formula	space group	case	experimental value	theory	remark	volume [Å³/atom]
ZrVI6	P-31m	at 2 GPa	-	r2SCAN+D3(BJ)	not the ground state	34.0
HfNbN2	Pmmn	-	-	r2SCAN	-	11.2
intermetallic CaSn2	#227	-	-	r2SCAN+SOC	-	28.6
AuAt	#216	-	-	PET-MAD-S 1.6 (machine-learned potential)	-	37.0
SnPS3	#148	-	SnPS3 (P21/c): volume 22.66 Å³/atom (diffraction)	LDA	-	22.5
α-HfNBr	-	-	volume 21.12 Å³/atom (diffraction)	vdW-DF2	-	22.7
Mg3BN3	#123	uniaxial [001] strain of -1%	unstrained Mg3BN3 (P63/mmc): volume 12.46 Å³/atom (diffraction)	PBEsol	-	10.6
CaNiPN	#129	-	-	revTPSS	-	13.4
La2AlGa	Amm2	-	-	r2SCAN	-	28.9
SrMgAu2Ga2	P-3m1	-	-	SevenNet-0 (machine-learned potential)	-	22.0
nickel silicide (Ni3Si)	#139	-	-	PBEsol	-	10.4
Rb2TeO3	#150	ε_biax = -0.75% in the (0001) plane	unstrained Rb2TeO3 (C2/m): volume 22.73 Å³/atom (diffraction)	r2SCAN-L	-	22.5